AgCu (P4/mmm), -1.5% uniaxial strain along [110] | EAM (force field) | volume 14.6 Å³/atom
triclinic ZnGa<sub>2</sub>S<sub>2</sub>TeSe (P1), +1.6% uniaxial strain along [001] | DFT-r2SCAN | volume 24.4 Å³/atom
BaAgAlF6 (P312), at 1.5 GPa | DFT-PBEsol | volume 15.6 Å³/atom
CdHg3S4 (R3m) | Stillinger-Weber (force field) | volume 25.1 Å³/atom
monoclinic intermetallic Pd<sub>4</sub>InGa<sub>5</sub> (Cm) | PET-OMat-S (machine-learned potential) | volume 17.6 Å³/atom
tetragonal Pb<sub>4</sub>Ga<sub>4</sub>GeS<sub>12</sub> (P-42<sub>1</sub>c), +3.6% biaxial strain in the (001) plane | r²SCAN+rVV10 | volume 24.5 Å³/atom [measured: unstrained Pb4Ga4GeS12 (P-421c): volume 23.43 Å³/atom (293 K, diffraction)]
monoclinic intermetallic Cu<sub>3</sub>Al<sub>5</sub> (C2/m) | PET-OMat-S (machine-learned potential) | volume 14.3 Å³/atom
rhombohedral CaPdCl<sub>6</sub> (calcium palladium chloride) (R-3m) | PET-OMat-S+D3(BJ) (machine-learned potential) | volume 28.2 Å³/atom
orthorhombic In<sub>3</sub>GaAs<sub>4</sub> (indium gallium arsenide) (Amm2), +4.5% biaxial strain in the (001) plane | vdW-DF3-opt1 | volume 29.9 Å³/atom
cubic intermetallic DyHgPb (F-43m) | PBEsol+U | volume 28.6 Å³/atom
Zr2SnP (P63/mmc) | DFT-r2SCAN | volume 21.3 Å³/atom
tetragonal intermetallic LaMgBi<sub>2</sub> (I4/mmm) | HISS | volume 30.2 Å³/atom
InAl5SbAs5 (P3m1), at 2 GPa | PET-OMAD-S (machine-learned potential) | volume 24.0 Å³/atom
BeZnSeTe (R3m) | WC | volume 22.2 Å³/atom
hexagonal CaNi<sub>3</sub>Si<sub>2</sub> (calcium nickel silicide) (P6/mmm), +2% biaxial strain in the (10-10) plane | DFT-r2SCAN | volume 14.1 Å³/atom
rhombohedral Mo<sub>3</sub>W<sub>3</sub>Si<sub>2</sub> (molybdenum tungsten silicide) (R32) | HSEsol+SOC | volume 14.3 Å³/atom
monoclinic CH<sub>7</sub>P<sub>7</sub>O<sub>4</sub> (Pc) | r²SCAN+D3(BJ) | volume 14.4 Å³/atom
orthorhombic intermetallic CaGa (Pnma) | optPBE-vdW | volume 26.5 Å³/atom
tetragonal Be<sub>2</sub>CuScTe<sub>4</sub> (beryllium copper scandium telluride) (I-42m) | DFT-r2SCAN | volume 26.5 Å³/atom
KLaO2 (P63/mmc) | SevenNet-l3i5 (machine-learned potential) | volume 19.0 Å³/atom [measured: KLaO2 (R-3m): volume 18.49 Å³/atom (diffraction)]
monoclinic intermetallic Ag<sub>2</sub>CuAu<sub>9</sub> (C2/m) | PET-OMat-S (machine-learned potential) | volume 17.4 Å³/atom
trigonal BaHfSb<sub>2</sub>O<sub>8</sub> (P-3m1) | DFT-HSE06 | volume 17.9 Å³/atom
Zr2O (P-3m1) | mBEEF | volume 16.0 Å³/atom
tetragonal intermetallic Cr<sub>13</sub>CoIr<sub>2</sub> (P4/mmm) | DFT-r2SCAN (remark: doubtful) | volume 13.0 Å³/atom
trigonal Ba<sub>3</sub>Sc<sub>2</sub>HfO<sub>9</sub> (barium scandium hafnium oxide) (P-3m1), +1% biaxial strain in the (0001) plane | DFT-PBEsol | volume 14.5 Å³/atom
orthorhombic CoNiSi<sub>4</sub> (cobalt nickel silicide) (Pmmn), +3% biaxial strain in the (100) plane | DFT-r2SCAN | volume 13.1 Å³/atom
monoclinic Sc<sub>2</sub>Ga<sub>4</sub>AlInO<sub>12</sub> (C2), +2% uniaxial strain along [100] | PET-OMat-S (machine-learned potential) | volume 11.9 Å³/atom
tetragonal intermetallic PtPd<sub>2</sub>Au (P4/mmm), +3% biaxial strain in the (001) plane | DFT (LDA) | volume 15.0 Å³/atom
Fe2CoAl2Ga2 (Fmmm), -1.5% biaxial strain in the (001) plane | DFT-r2SCAN | volume 12.5 Å³/atom
tetragonal ZnTe (zinc telluride) (P4<sub>2</sub>/mnm) | DFT-HSE06 | volume 30.5 Å³/atom [measured: ZnTe (F-43m): volume 28.08 Å³/atom (diffraction)]
Mg5Zr4 (I4/mmm) | EAM (force field) | volume 21.9 Å³/atom
rhombohedral BaTiH<sub>4</sub> (barium titanium hydride) (R-3m) | rMS-RPBEl | volume 12.0 Å³/atom